Calculated properties

Calculations on L10 NiCu in P4/mmm with DFT-r2SCAN yield a volume of 11 Å³/atom.
Calculations on Ti2Zn3Sb4 in P-43m (at 1 GPa) with SevenNet-l3i5 (machine-learned potential) yield a volume of 26 Å³/atom.
With PET-MAD-S 1.6 (machine-learned potential), we obtain for Cs2SnAs2 in Ibam a volume of 41 Å³/atom. Experiment gives Cs2SnAs2 (Ibam) a volume of 39.40 Å³/atom (diffraction).
Calculations on Li$_8$SnO$_6$ in R$\bar{3}$ with SevenNet-l3i5+D3(BJ) (machine-learned potential) yield a volume of 9 Å³/atom. Experimentally, Li8SnO6 (R-3) has a volume of 8.77 Å³/atom (diffraction).
With DFT-PBE, we obtain for CuAu-ordered In$_{0.5}$Ga$_{0.5}$P (+1.5% (001) biaxial strain) a volume of 24 Å³/atom.
With PET-OMat-S (machine-learned potential), we obtain for Zn$_2$LaTaN$_4$ in I$\bar{4}$m2 a volume of 13 Å³/atom.
With rev-vdW-DF2, we obtain for ordered WReSe$_{0.5}$Te$_{3.5}$ in P3m1 a volume of 25 Å³/atom.
Calculations on Ag$_3$PO$_4$ in C2/c with DFT-PBE yield a volume of 14 Å³/atom. Experimentally, Ag3PO4 (P-43n) has a volume of 13.68 Å³/atom (diffraction).